Simulation summary

Crystal & Symmetry & System & observed & Functional & Remark & Result \\
\hline
Hf1 O6 Sr2 Zr1 & P4/mmm, No. 123 & at a pressure of 16 GPa & - & r²SCAN & - & lattice parameter along the a axis 4.022 Å; c-axis length 8.045 Å; calculated density 6.904 g/cm^3; average nearest-neighbour interatomic distance 2.172 Å; min. Zr–1NN distance 2.011 Å; first-shell Zr bond distance (max.) 2.025 Å \\
MgZn2-type YRe2 & - & - & formation enthalpy -32.45 kcal/mol (298 K) & PBE & - & formation energy per atom -0.22 eV per atom \\
zinc-blende copper monochloride & F-43m, No. 216 & under uniaxial strain of +4.5% in the [110] direction & - & PET-OMAD-S+D3(BJ) (machine-learned potential) & - & strain-induced change in total energy 2.338 meV atom⁻¹; uniaxial stress σ (positive in tension) 1.098 GPa \\
Ba3 Hf1 O9 Sn2 & P4/mmm, No. 123 & - & - & HSE06@PBE & - & computed Eg^dir 3.449 eV \\
antiperovskite Ca3SnO & - & - & volume 22.59 Å³/atom (diffraction) & r2SCAN+rVV10 & - & atomic volume 22.1 Å^3/atom \\
C10 Hf1 Si8 Ta1 & Cm, No. 8 & - & - & PET-OMat-S (machine-learned potential) & - & atomic volume 11.4 Å^3/atom \\
Ba2 O6 Pb1 Sn1 & P4/mmm, No. 123 & - & - & WC & doubtful & DOS within ~0.2 eV of EF 0.078 states/eV per atom \\
Nb1 O6 Pb2 Ti1 & R3m, No. 160 & - & - & r²SCAN & - & formation energy per atom -2.41 eV per atom \\
Mg2ZrTiO6 & P4/mmm & at 5 GPa & - & PBE0 & - & computed energy band gap 3.23 eV \\
Re1 Se4 Ta1 & P-6m2, No. 187 & - & - & r²SCAN & - & DOS within ~0.2 eV of EF 0.718 states/eV per atom \\
Sn2Ge3SiN8 & C2/m & +0.8% uniaxial strain along [100] & - & PBEsol & - & strain-induced change in total energy 0.789 meV atom⁻¹; uniaxial stress σ (positive in tension) 3.116 GPa \\
L12 NiAu3 & - & - & - & EAM (force field) & - & Voigt–Reuss–Hill shear modulus 38.74 GPa; VRH Young's modulus 107.8 GPa; second-order elastic constant C11 193.6 GPa; second-order elastic constant C12 149.8 GPa; second-order elastic constant C44 56.78 GPa; νH 0.391 \\
Al1 Ga1 N1 P1 & Pmm2, No. 25 & +1% equibiaxial strain in (001) & - & SevenNet-l3i5 (machine-learned potential) & - & atomic volume 15.3 Å^3/atom \\
La1 Li4 Rb1 & P6/mmm, No. 191 & - & - & LDA & - & wavenumber of the lowest-lying optical phonon at the Brillouin zone centre (negative if imaginary) 41.43 cm⁻¹ \\
La2 Li1 Na1 O12 Ti4 & P1, No. 1 & - & - & HSE06 & - & computed energy band gap 3.81 eV \\
Bi1 S3 Sb1 & - & sheet, in-plane εxx = εyy = +2.4% & - & PBE & - & computed energy band gap 0.65 eV \\